DFT results

With r2SCAN0, we obtain for AlBAs$_2$ (P$\bar{4}$m2) a theoretical band gap of 2.1 eV.

With GGA-PBE, we obtain for full-Heusler InNi$_2$Sc an elastic stiffness coefficient c$_{44}$ of 71.02 GPa, a directionally averaged bare plasma frequency of 5.197 eV, a direction-averaged ρλ of 9.381 10⁻¹⁶ Ω m², a ν$_H$ of 0.308, a longitudinal sound speed in the polycrystalline material of 5.044 km s⁻¹ and a transverse elastic wave velocity in the polycrystal of 2.658 km s⁻¹.

Calculations on Heusler GaMnCo$_2$ (-0.75% uniaxial strain along [110]) with MACE-MPA-0 (machine-learned potential) yield an average volume per atom of 12 Å3/atom.

With MACE-MPA-0 (machine-learned potential), we obtain for Ba3NP (Pm-3m) a B$_0$ of 37 GPa.

Calculations on CaIn2Si2 (P4mm) with PET-OMat-S (machine-learned potential) yield an elastic stiffness coefficient c$_{44}$ of 15.60 GPa, a ν$_H$ of 0.305, a longitudinal sound speed in the polycrystalline material of 4.203 km s⁻¹, a transverse elastic wave velocity in the polycrystal of 2.227 km s⁻¹ and a Debye temperature from elastic constants of 242.6 K.

Calculations on BiSbSeTe$_2$ (P2$_1$/m) (-2.4% uniaxial strain along [100]) with PBE+D3(BJ) yield a d$_{max}$ from Te to its first coordination shell of 3.064 Å and an average transverse strain of 0.802 %.

Calculations on Mo$_2$W$_5$ (I4/mmm) (+1.2% biaxial strain in the (001) plane) with EAM (force field) yield an average volume per atom of 16 Å3/atom.

Calculations on a sheet of SnGeBi$_4$Te$_8$ with HSE06@PBE yield an electron affinity of 4.2 eV.

Experiment gives YFe3 (R-3m) a net moment of 1.22 μB/atom (at a low temperature). Calculations on YFe3 (R-3m) with GGA-PBEsol yield a net magnetization of 1.2 μB per atom.

Calculations on platinum monogermanide (F$\bar{4}$3m) (on the lattice of SnGe) with CHGNet 0.3.0 (machine-learned potential) (remark: without LO-TO splitting) yield a highest Γ-point phonon frequency of 67 cm^-1.

Calculations on InPb (Pm-3m) with GGA-PBEsol yield an average volume per atom of 28 Å3/atom.

With PBE0, we obtain for Al$_4$PAs$_2$Sb (Pm) (remark: doubtful: it includes the strain energy of another functional's geometry) an energy relative to the ordered Pmm2 structure of 5.327 meV atom⁻¹.

With LDA, we obtain for lead bromide iodide (P4/nmm) (remark: without LO-TO splitting) a highest Γ-point phonon frequency of 121 cm^-1.

Measurements on AgI (P63mc) find a highest zone-centre phonon of 112 cm⁻¹ (nanostructure, Raman scattering). Calculations on AgI (Fm-3m) with GGA-PBE (remark: without LO-TO splitting) yield a highest Γ-point phonon frequency of 49 cm^-1.

With MACE-MPA-0 (machine-learned potential), we obtain for silver niobium oxide (P4/mbm) (-1% biaxial strain in the (001) plane) a strain energy E$_s$ of 2.396 meV atom⁻¹ and an average in-plane normal stress (+ tensile, − compressive) of -3.064 GPa.

Calculations on SrCdO2 (R-3m) (on the lattice of SrCaO2) with HSE06@PBE yield a theoretical band gap of 3.2 eV.

With CHGNet 0.3.0 (machine-learned potential), we obtain for PdCo$_4$Fe$_5$ (P4/mmm) (+2% biaxial strain in the (001) plane) a strain energy E$_s$ of 1.218 meV atom⁻¹ and an average in-plane normal stress (+ tensile, − compressive) of 0.820 GPa.

Calculations on V$_2$CuAuS$_4$ (P$\bar{6}$m2) with PET-OMat-S (machine-learned potential) (remark: without LO-TO splitting) yield a highest Γ-point phonon frequency of 479 cm^-1.

Calculations on rock-salt scandium phosphide (at 16 GPa) with GGA-PBE yield a near-Fermi-level density of states (DOS, window half-width ≈ 0.2 eV) of 0.130 states/eV per atom.

Calculations on rock-salt titanium mononitride (+0.75% biaxial strain in the (110) plane) with PET-OMat-S (machine-learned potential) yield a lowest q = 0 optical phonon frequency ν$_{opt}$ (minus sign if imaginary) of 468.6 cm^-1.

With PET-OMat-S (machine-learned potential), we obtain for TiNb (P3m1) an average volume per atom of 18 Å3/atom.

With r²SCAN, we obtain for PdCa$_4$O$_6$ (R$\bar{3}$c) (-2.4% biaxial strain in the (0001) plane) a reciprocal of the direction-averaged inverse hole effective mass of 1.885 m_e, a strain energy E$_s$ of 11.18 meV atom⁻¹ and an average in-plane normal stress (+ tensile, − compressive) of -5.796 GPa.

With vdW-DF-cx, we obtain for W$_4$S$_5$Se$_3$ (P3m1) (-1% biaxial strain in the (0001) plane) a m$_e$* of 0.48 m_e.

Calculations on Fe2CoPd (Cmmm) with TPSS yield a near-Fermi-level density of states (DOS, window half-width ≈ 0.2 eV) of 0.816 states/eV per atom, a mean Fermi speed of 3.166 10⁵ m/s, a spin polarisation near the Fermi level of -66.45 % and a max. atomic spin moment m$_s$ of 2.727 Bohr magnetons.